Compound  Space group  Case  Theory  Result  observed
Li2Zn3Ge3O4N4  P-4  temperature: 300  Boltzmann equation in r2SCAN  mean lattice thermal conductivity at 300 K by the Boltzmann equation in r2SCAN 22.80 W/(m K); lattice thermal conductivity in r2SCAN at 300 K in the worst direction 9.47 W/(m K); ratio of the lattice thermal conductivity in r2SCAN at 300 K in the best direction to that in the worst 3.1; mean width of the phonons, as a share of their frequency, in r2SCAN at 300 K 0.7 %; share of the lattice thermal conductivity that is tunnelling between modes at 300 K by the Boltzmann equation in r2SCAN 0.88 %  -
Be2 Mg1 S3  I-4m2, #119  temperature: 300, grain: 20  Boltzmann equation in r2SCAN  mean lattice thermal conductivity at 300 K by the Boltzmann equation in r2SCAN 34.06 W/(m K); lattice thermal conductivity in its worst direction at 300 K by the Boltzmann equation in r2SCAN 22.01 W/(m K); ratio of the best direction's lattice thermal conductivity to the worst's at 300 K by the Boltzmann equation in r2SCAN 1.82; mean width of the phonons, as a share of their frequency, at 300 K by the Boltzmann equation in r2SCAN 0.62 %; share of the lattice thermal conductivity that is tunnelling between modes at 300 K by the Boltzmann equation in r2SCAN 0.35 %; mean lattice thermal conductivity in r2SCAN at 300 K in grains of 20 nm 8.8 W/(m K)  -
β-Y2Si2O7  C2/m  temperature: 300  Boltzmann equation in r2SCAN  mean lattice thermal conductivity at 300 K by the Boltzmann equation in r2SCAN 8.29 W/(m K); lattice thermal conductivity in its worst direction at 300 K by the Boltzmann equation in r2SCAN 6.34 W/(m K); ratio of the best direction's lattice thermal conductivity to the worst's at 300 K by the Boltzmann equation in r2SCAN 1.70; mean width of the phonons, as a share of their frequency, at 300 K by the Boltzmann equation in r2SCAN 1.73 %; share of the lattice thermal conductivity that is tunnelling between modes at 300 K by the Boltzmann equation in r2SCAN 3.49 %  thermal conductivity 6.3 W/(m K) (polycrystal, 295 K, steady-state thermoreflectance)
Cs2ZnAlAs2I  I-4m2  temperature: 300  Boltzmann equation in r2SCAN  mean lattice thermal conductivity at 300 K by the Boltzmann equation in r2SCAN 1.50 W/(m K); lattice thermal conductivity in its worst direction at 300 K by the Boltzmann equation in r2SCAN 0.67 W/(m K); ratio of the best direction's lattice thermal conductivity to the worst's at 300 K by the Boltzmann equation in r2SCAN 2.88; mean width of the phonons, as a share of their frequency, in r2SCAN at 300 K 2.2 %; share of the lattice thermal conductivity that is tunnelling between modes at 300 K by the Boltzmann equation in r2SCAN 6.22 %  -
Ag1 Na1 Sb2  Pna21, #33  temperature: 300  Boltzmann equation in r2SCAN  mean lattice thermal conductivity at 300 K by the Boltzmann equation in r2SCAN 0.89 W/(m K); lattice thermal conductivity in its worst direction at 300 K by the Boltzmann equation in r2SCAN 0.76 W/(m K); ratio of the best direction's lattice thermal conductivity to the worst's at 300 K by the Boltzmann equation in r2SCAN 1.44; mean width of the phonons, as a share of their frequency, at 300 K by the Boltzmann equation in r2SCAN 4.86 %; share of the lattice thermal conductivity that is tunnelling between modes at 300 K by the Boltzmann equation in r2SCAN 13.24 %  -
Bi2 O12 Pb1 Si3 Te1  P213, #198  temperature: 300  Boltzmann equation in r2SCAN  mean lattice thermal conductivity at 300 K by the Boltzmann equation in r2SCAN 1.80 W/(m K); lattice thermal conductivity in its worst direction at 300 K by the Boltzmann equation in r2SCAN 1.80 W/(m K); ratio of the best direction's lattice thermal conductivity to the worst's at 300 K by the Boltzmann equation in r2SCAN 1.00; mean width of the phonons, as a share of their frequency, in r2SCAN at 300 K 2.8 %; share of the lattice thermal conductivity that is tunnelling between modes at 300 K by the Boltzmann equation in r2SCAN 25.18 %  -
ZnBeO2  I-42d  temperature: 300, grain: 20  Boltzmann equation in r2SCAN  mean lattice thermal conductivity at 300 K by the Boltzmann equation in r2SCAN 26.78 W/(m K); lattice thermal conductivity in its worst direction at 300 K by the Boltzmann equation in r2SCAN 23.50 W/(m K); ratio of the best direction's lattice thermal conductivity to the worst's at 300 K by the Boltzmann equation in r2SCAN 1.21; mean width of the phonons, as a share of their frequency, at 300 K by the Boltzmann equation in r2SCAN 0.90 %; share of the lattice thermal conductivity that is tunnelling between modes at 300 K by the Boltzmann equation in r2SCAN 1.13 %; mean lattice thermal conductivity in r2SCAN at 300 K in grains of 20 nm 5.8 W/(m K)  -
Be1 O8 Si1 Ta2  I-4m2, #119  temperature: 300  Boltzmann equation in r2SCAN  mean lattice thermal conductivity at 300 K by the Boltzmann equation in r2SCAN 14.18 W/(m K); lattice thermal conductivity in its worst direction at 300 K by the Boltzmann equation in r2SCAN 12.47 W/(m K); ratio of the best direction's lattice thermal conductivity to the worst's at 300 K by the Boltzmann equation in r2SCAN 1.21; mean width of the phonons, as a share of their frequency, at 300 K by the Boltzmann equation in r2SCAN 1.40 %; share of the lattice thermal conductivity that is tunnelling between modes at 300 K by the Boltzmann equation in r2SCAN 3.00 %  -
Y3AgCuAuTe6  P3  temperature: 300  Boltzmann equation in r2SCAN  mean lattice thermal conductivity at 300 K by the Boltzmann equation in r2SCAN 0.56 W/(m K); lattice thermal conductivity in its worst direction at 300 K by the Boltzmann equation in r2SCAN 0.44 W/(m K); ratio of the best direction's lattice thermal conductivity to the worst's at 300 K by the Boltzmann equation in r2SCAN 1.40; mean width of the phonons, as a share of their frequency, at 300 K by the Boltzmann equation in r2SCAN 7.67 %; share of the lattice thermal conductivity that is tunnelling between modes at 300 K by the Boltzmann equation in r2SCAN 31.39 %  -
KAlSn5  P1  temperature: 300  Boltzmann equation in r2SCAN+rVV10  mean lattice thermal conductivity at 300 K by the Boltzmann equation in r2SCAN 0.73 W/(m K); lattice thermal conductivity in its worst direction at 300 K by the Boltzmann equation in r2SCAN 0.62 W/(m K); ratio of the best direction's lattice thermal conductivity to the worst's at 300 K by the Boltzmann equation in r2SCAN 1.36; mean width of the phonons, as a share of their frequency, at 300 K by the Boltzmann equation in r2SCAN 3.99 %; share of the lattice thermal conductivity that is tunnelling between modes at 300 K by the Boltzmann equation in r2SCAN 11.95 %  -
rhombohedral LaAlO3  R-3c  temperature: 300  Boltzmann equation in r2SCAN  mean lattice thermal conductivity at 300 K by the Boltzmann equation in r2SCAN 10.00 W/(m K); lattice thermal conductivity in r2SCAN at 300 K in the worst direction 9.40 W/(m K); ratio of the best direction's lattice thermal conductivity to the worst's at 300 K by the Boltzmann equation in r2SCAN 1.20; mean width of the phonons, as a share of their frequency, at 300 K by the Boltzmann equation in r2SCAN 2.10 %; share of the lattice thermal conductivity that is tunnelling between modes at 300 K by the Boltzmann equation in r2SCAN 7.00 %  thermal conductivity 9 W/(m K) (295 K)
Ge1 Pb3 S1 Te3  R3m, #160  temperature: 300  Boltzmann equation in r2SCAN+rVV10  mean lattice thermal conductivity at 300 K by the Boltzmann equation in r2SCAN 1.19 W/(m K); lattice thermal conductivity in its worst direction at 300 K by the Boltzmann equation in r2SCAN 1.15 W/(m K); ratio of the best direction's lattice thermal conductivity to the worst's at 300 K by the Boltzmann equation in r2SCAN 1.09; mean width of the phonons, as a share of their frequency, at 300 K by the Boltzmann equation in r2SCAN 3.58 %; share of the lattice thermal conductivity that is tunnelling between modes at 300 K by the Boltzmann equation in r2SCAN 8.39 %  -